ordered In$_{0.5}$Ga$_{0.5}$Te, isolated sheet by HSE06@PBE -> calculated smallest valence-to-conduction band gap at the same k-point 1.996 eV
2H-SnS2 [P-3m1], +1% biaxial strain in the (0001) plane, other dimensions held by HSE06@PBE -> calculated smallest valence-to-conduction band gap at the same k-point 2.325 eV; vs measured: unstrained SnS2 (CdI2 type, P-3m1): smallest direct gap = 2.88 eV (single crystal, forbidden direct transitions, optical absorption)
LaLuO$_3$ [P3m1, No. 156], uniaxial strain ε = +2% along [0001] by r2SCAN -> calculated smallest valence-to-conduction band gap at the same k-point 4.863 eV; vs measured: unstrained LaLuO3 (perovskite, Pnma): optical gap = 5.6 eV
ordered MoS$_{1.5}$Se$_{0.5}$ [P3m1, No. 156], -3% equibiaxial strain in (0001) by LAK -> calculated smallest valence-to-conduction band gap at the same k-point 1.849 eV
Zn7S6Se [Imm2], -1.5% biaxial strain in the (001) plane by HSE06 -> calculated smallest valence-to-conduction band gap at the same k-point 2.996 eV
alarsite (AlAsO$_4$), uniaxial strain ε = +1.6% along [0001] by PBE -> calculated smallest valence-to-conduction band gap at the same k-point 3.842 eV
GeSi$_2$ [Imm2, No. 44], 1 GPa by r2SCAN -> calculated smallest valence-to-conduction band gap at the same k-point 1.264 eV
w-BN [P6$_3$mc, No. 186] by PBE+D3(BJ) -> calculated smallest valence-to-conduction band gap at the same k-point 8.306 eV; vs measured: BN (hexagonal (h-BN), P63/mmc): smallest direct gap = 6.4 eV (film, 300 K, photocurrent spectroscopy)
LiGePO$_5$ [Pnma, No. 62] by HSE03 -> calculated smallest valence-to-conduction band gap at the same k-point 5.446 eV
LiZnP [F-43m], -1% biaxial strain in the (001) plane by HSE06@PBE -> calculated smallest valence-to-conduction band gap at the same k-point 2.476 eV
orthorhombic perovskite KNbO$_3$ by HSE06@PBE -> calculated smallest valence-to-conduction band gap at the same k-point 4.915 eV
cubic perovskite PbTiO$_3$ by HSEsol -> calculated smallest valence-to-conduction band gap at the same k-point 2.664 eV